DFT results

Compound & Symmetry & Functional & Heat of formation [eV atom⁻¹] & measured \\
\hline
Mg$_2$Cr$_8$Ir$_4$Pd$_9$Ag & P4/mmm & r²SCAN & -0.29 & - \\
Au$_2$TeBr$_6$ & R-3 & r2SCAN+rVV10 & -0.17 & - \\
Ca$_2$ZnN$_2$ & I4/mmm & r²SCAN & -0.87 & formation enthalpy = -379 kJ/mol, or -0.785 eV/atom (298 K, calorimetry) \\
Sr$_{32}$Mg$_{15}$SiP$_{32}$ & Cm & LAK & -1.15 & - \\
In$_3$AlAs$_4$ & P-43m & HSE06+D3 & -0.34 & - \\
SrZnHf2O6 & R-3 & r²SCAN & -3.18 & - \\
KCu$_2$SiSe$_4$ & I-42m & r2SCAN+rVV10 & -0.55 & - \\
SrZr4CN4 & R-3m & r²SCAN & -1.64 & - \\
Na$_2$CdSiSe$_4$ & P-42$_1$m & r²SCAN & -0.91 & - \\
KScO$_2$ & P6$_3$/mmc & HSE & -2.86 & - \\
Ag$_2$PbAl$_2$Sn$_3$S$_8$ & P2$_1$/c & r2SCAN+rVV10 & -0.70 & - \\
TiSn$_7$O$_{16}$ & Immm & r²SCAN & -2.04 & - \\
Mg$_6$Cd$_2$InSe$_9$ & P1 & HSEsol & -1.11 & - \\
K$_5$AgPb$_3$I$_{12}$ & P1 & HSEsol & -1.09 & - \\
SrRhAsF & P4/nmm & r²SCAN & -2.18 & - \\
Y$_{15}$CdIn$_{15}$SiO$_{48}$ & P1 & HSE & -2.58 & - \\
BaW6N9 & P-62m & r²SCAN & -0.66 & - \\
Ba16LaCu7NbTe7O48 & Cmmm & r2SCAN+U & -2.24 & - \\
TlMgF$_3$ & P6$_3$/mmc & r2SCAN+rVV10 & -3.12 & - \\
MgInAs & P2$_1$/m & r²SCAN & -0.41 & - \\
K$_2$La$_2$Zr$_3$O$_{10}$ & P2$_1$/c & r²SCAN & -3.42 & - \\
Si$_{41}$C$_{39}$ & P-4 & r²SCAN & -0.25 & - \\
Ag$_3$Si$_3$AsH$_3$I$_3$ & P-1 & r²SCAN & -0.13 & - \\
Hf$_4$Nb$_8$TlSi$_{12}$Sb$_8$Te$_4$ & I4/mmm & r2SCAN+rVV10 & -0.57 & - \\